Simulation summary

crystal	space group	case	method	remark	result	experiment
PdPt2NiSi4	Pm	at 8 GPa	r2SCAN	-	cell length a 5.390 Å; unit-cell parameter b 3.463 Å; c 5.870 Å; density ρ 10.12 g/cm³; average distance from each atom to its closest neighbor 2.350 Å; minimum first-shell distance around Pt 2.386 Å	-
orthorhombic TiLa2O5	-	uniaxial strain ε = -3% along [100]	PBE	-	longest La bond length in the first coordination shell 2.583 Å; average lateral strain 0.997 %	-
Sn3C2Ge	I-4m2	uniaxial strain ε = +2% along [110]	PBEsol	doubtful	DOS within ~0.2 eV of E_F 0.089 states/eV per atom	-
NbTaP2	Pc	(001)-plane biaxial strain: +3%, cell clamped out of plane	PBEsol	-	strain-induced change in total energy 42.25 meV/atom; average in-plane stress (tensile positive) 13.87 GPa	-
TaMoSe4	P-6m2	-	PBE+D3(BJ)	-	wavenumber of the lowest-lying optical phonon at the Brillouin zone centre (negative if imaginary) 24.43 cm⁻¹	-
Nb3Ta3C2N4	Pm	biaxially strained by -1% in the (010) plane	PBEsol	-	DOS within ~0.4 eV of E_F 0.237 states/eV per atom	-
ScRuBi2O6	P4/mmm	at 8 gigapascals	PET-OMat-S (machine-learned potential)	-	cell volume per atom 12.4 A^3/atom	-
rhombohedral bismuth iron oxide	R3c	biaxially strained by -1.5% in the (0001) plane	PBE+U	-	largest local magnetic moment (spin contribution) 4.114 μB	unstrained BiFeO3 (rhombohedrally distorted perovskite, R3c): ordered moment 4.11 μB (single crystal, for Fe)
LaNbO4	Cmmm	-	PBEsol	doubtful: it includes the strain energy of another functional's geometry	ΔE_f -2.94 eV/atom	-
antifluorite dirubidium sulfide	-	biaxially strained by -2% in the (001) plane	PBEsol	without LO-TO splitting	highest phonon wavenumber at q = 0 (without LO–TO splitting) 165 cm⁻¹	-
beta-tritin tetranitride	P63/m	-	revPBE	without LO-TO splitting	highest phonon wavenumber at q = 0 (without LO–TO splitting) 715 cm⁻¹	-
α-trisilicon tetranitride	-	biaxially strained by +1% in the (0001) plane	HSE06@PBE	-	calculated minimum direct band gap 5.956 eV	unstrained Si3N4 (P31c): optical gap 5.6 eV (powder, diffuse reflectance edge)
zincblende indium monophosphide	-	biaxially strained by +3% in the (001) plane	PBEsol	without LO-TO splitting	highest phonon wavenumber at q = 0 (without LO–TO splitting) 290 cm⁻¹	unstrained InP (zinc blende (B3), F-43m): highest zone-centre phonon 306.9 cm⁻¹ (confocal micro-Raman)
Sn2Ni2Cu3Ag	Amm2	at 12 gigapascals	PBE	-	longest Cu bond length in the first coordination shell 2.831 Å; dilatation ΔV/V -7.911 %	-
Mn2ZnSe4	Fd-3m	uniaxial strain ε = +0.5% along [001]	PBE	-	calculated E_g 0.00 eV	-
Co2LaGe2	I4/mmm	-	PBEsol	-	density ρ 8.098 g/cm³; average distance from each atom to its closest neighbor 2.491 Å; cell length a 4.001 Å; c 10.30 Å; Co-site bond length averaged over the 4 nearest neighbours 2.325 Å	a = 4.11, c = 10.26 Å (powder X-ray diffraction)